DFT results

Calculations on ordered BiTa₀.₅Nb₀.₅O₄ (P2) with HSEsol+SOC yield a calculated minimum direct energy gap of 3.225 eV. With PBE0+SOC, we obtain for ordered CdS₀.₂Se₀.₆Te₀.₂ (R3m) (uniaxial [11-20] strain of +1.2%) a calculated minimum direct energy gap of 1.130 eV, a ΔE vs. the undeformed cell of 0.610 meV per atom and a uniaxial stress (tension positive) of 0.557 GPa. Calculations on RuGe₂ (ruthenium germanide) (C2/m) with HSE06 hybrid DFT (remark: doubtful) yield a calculated minimum direct energy gap of 0.560 eV. With HISS, we obtain for Pb₂SeTe₂Zn (I-4m2) a calculated minimum direct energy gap of 1.427 eV and a harmonic mean of the directional hole effective masses of 0.506 m₀. With HISS, we obtain for PbCdSnS₃ (lead cadmium tin sulfide) (P3m1) ((0001) in-plane biaxial strain of +1.5%, no out-of-plane cell relaxation) a calculated minimum direct energy gap of 1.240 eV, a ΔE vs. the undeformed cell of 3.697 meV per atom and a mean in-plane stress (negative in compression) of 1.736 GPa. Calculations on MgCd2Zn3Se6 (P3m1) with DSH yield a calculated minimum direct energy gap of 2.474 eV. With HSE06 hybrid DFT, we obtain for ScInN2 (R-3m) a calculated minimum direct energy gap of 3.641 eV. Calculations on Cl₃HHg (P-1) (at 3 GPa) with HSE06+D3 yield a calculated minimum direct energy gap of 4.202 eV. With r²SCAN0, we obtain for orthorhombic LaInO3 (Pnma) a calculated minimum direct energy gap of 5.621 eV. With HSE06 hybrid DFT, we obtain for anti-K2NiF4-type Bi₂Ca₄O (+4.5% shear deformation between [100] and [001]) a calculated minimum direct energy gap of 1.784 eV, a ΔE vs. the undeformed cell of 4.582 meV per atom and a shear stress τ of 1.225 GPa. Calculations on Ga2AlP2N (Cm) with r²SCAN+D3(BJ) yield a calculated minimum direct energy gap of 0.904 eV. With PBEsol0, we obtain for RbRhTe₂ (rubidium rhodium telluride) (R-3m) a calculated minimum direct energy gap of 1.897 eV. With HSE06 hybrid DFT, we obtain for ordered Cd₀.₅Zn₀.₅S₀.₅Se₀.₅ (Pmm2) ((001) in-plane biaxial strain of +2.4%, no out-of-plane cell relaxation) a calculated minimum direct energy gap of 1.899 eV. In the lab, Cd0.5Zn0.5S0.5Se0.5 (wurtzite, P63mc) shows a band gap of 2.45 eV (film, 300 K, optical transmission). With HSE06 hybrid DFT, we obtain for yavapaiite-type GeO₈P₂Sr (C2/m) (uniaxial [010] strain of -0.5%) a calculated minimum direct energy gap of 6.676 eV. Calculations on As₂BaHfO₈ (C2/m) (at the lattice parameters of BaHfP₂O₈) with GW (G0W0 from HSE06) yield a calculated minimum direct energy gap of 7.231 eV. Calculations on ordered In₀.₁₂₅Ga₀.₃₇₅Al₀.₅As (R3m) (at the lattice parameters of InGa₃Al₄P₈) with HISS yield a calculated minimum direct energy gap of 2.262 eV. Calculations on CdS₂SeZn₂ (I-4m2) (at 2 GPa) with PBEsol+D3(BJ) yield a calculated minimum direct energy gap of 1.263 eV. Calculations on Rb₂PdH₆ (rubidium palladium hydride) (Fm-3m) with WC yield a calculated minimum direct energy gap of 3.563 eV. With GW (G0W0 from HSE06), we obtain for Mg₆O₃SSe₂ (P1) (at 3 GPa) a calculated minimum direct energy gap of 4.840 eV. With PBEsol+D3(BJ), we obtain for Cs2SrF4 (I4/mmm) a calculated minimum direct energy gap of 5.967 eV. With DFT (PBEsol), we obtain for rock salt MgSe (uniaxial [111] strain of -3%) a calculated minimum direct energy gap of 2.354 eV. Measurements on unstrained MgSe (zinc blende, F-43m) find a band gap of 4.05 eV (300 K). Calculations on BrCaClH₂O₂Sr (Cm) with GW (G0W0 from PBEsol) yield a calculated minimum direct energy gap of 6.947 eV. Calculations on Y₃GaO₆ (yttrium gallium oxide) (Cmc2₁) (at 12 GPa) with PBEsol0 yield a calculated minimum direct energy gap of 6.489 eV. As measured, Y3GaO6 (Cmc21) at ambient pressure has a band gap of 5.49 eV (powder, UV-visible absorption). Calculations on γ-InSe (R3m) (at 4.5 GPa) with HSE06+D3(BJ) yield a calculated minimum direct energy gap of 1.431 eV. In the lab, InSe (rhombohedral, R3m) at ambient pressure shows a smallest direct gap of 1.35 eV. Calculations on Be3ZnSe4 (P-43m) (at 4 GPa) with DD-r²SCANH yield a calculated minimum direct energy gap of 3.910 eV. Calculations on ordered Sn₀.₇₅Ge₀.₂₅S (Pm) (at the lattice parameters of Sn₃GeSe₄) with HSE06 hybrid DFT yield a calculated minimum direct energy gap of 1.985 eV. Experimentally, Sn0.75Ge0.25S (Pnma) has a smallest direct gap of 1.31 eV (nanostructure, diffuse reflectance). With r2SCAN meta-GGA, we obtain for ilmenite-type NaNbO₃ a calculated minimum direct energy gap of 4.584 eV. Measurements on NaNbO3 (Pbcm) find a smallest direct gap of 4.45 eV (295 K, spectroscopic ellipsometry). With SCAN, we obtain for ordered In₀.₂₅Ga₀.₅Al₀.₂₅Sb₀.₅As₀.₅ (Cm) a calculated minimum direct energy gap of 0.284 eV. With r2SCAN meta-GGA, we obtain for RbZnSb (rubidium zinc antimonide) (P-6m2) (at the lattice parameters of RbZnAs) a calculated minimum direct energy gap of 1.054 eV. With HSE06 hybrid DFT, we obtain for LaZnPO (R-3m) (-3% uniaxial strain along [11-20]) a calculated minimum direct energy gap of 1.947 eV, a ΔE vs. the undeformed cell of 8.081 meV per atom and a uniaxial stress (tension positive) of -4.681 GPa. In the lab, unstrained LaZnPO (P4/nmm) shows a band gap of 1.5 eV (approximate). Calculations on Ba₂MgSe₆SrZn₂ (C2/m) with r2SCAN meta-GGA yield a calculated minimum direct energy gap of 2.650 eV. Calculations on As₂Ga₂In₅P₅ (R3m) (at 2 GPa) with r²SCAN+D3(BJ)-ATM yield a calculated minimum direct energy gap of 0.668 eV.